First-principles data

Hf2WMoO8 in No. 65
functional: LDA
volume: 11.7 Å³ per atom

C40 NbSi2 in P6422
functional: PET-OMat-S (machine-learned potential)
volume: 14.8 Å³ per atom
expt.: volume = 14.60 Å³/atom (diffraction)

ordered HgSe0.4Te0.6 in No. 5, +3% biaxial strain in the (001) plane
functional: SevenNet-0 (machine-learned potential)
volume: 35.1 Å³ per atom

CuInGeSe4 in No. 82
functional: PBE+D3(BJ)
volume: 25.2 Å³ per atom

Bi3Te2Se in No. 156, -1.6% biaxial strain in the (0001) plane
functional: GFN1-xTB (tight binding)
volume: 29.2 Å³ per atom

4H-silicon
functional: PBE
volume: 20.4 Å³ per atom
expt.: Si (Fd-3m): volume = 20.02 Å³/atom (diffraction)

Pb3SeTe2 in No. 164
functional: MS2
volume: 31.7 Å³ per atom

Co3NiSi8 in No. 65, at 4 GPa
functional: GFN1-xTB (tight binding)
volume: 13.5 Å³ per atom

Sb2Te2S in R3m
functional: PBE+D3(BJ)
volume: 28.5 Å³ per atom

AgCl (silver(I) chloride) in No. 186
functional: LDA
volume: 23.9 Å³ per atom
expt.: AgCl (Fm-3m): volume = 21.33 Å³/atom (diffraction)

Cr3B4 in No. 71
functional: PBEsol
volume: 7.8 Å³ per atom
expt.: volume = 8.20 Å³/atom (diffraction)

PbSnS2 in No. 166
functional: LDA
volume: 23.8 Å³ per atom

Sc2Ge2Te5 in No. 164, -1.5% uniaxial strain along [1-100]
functional: rev-vdW-DF2
volume: 28.3 Å³ per atom

CsSrBr3 (cesium strontium bromide) in No. 1, at 1 GPa
functional: PET-OMat-S (machine-learned potential)
volume: 41.6 Å³ per atom

TaW2Mo in No. 216
functional: PET-OMat-S (machine-learned potential)
volume: 16.5 Å³ per atom

Y3In2Ga3 in No. 187
functional: LDA
volume: 22.9 Å³ per atom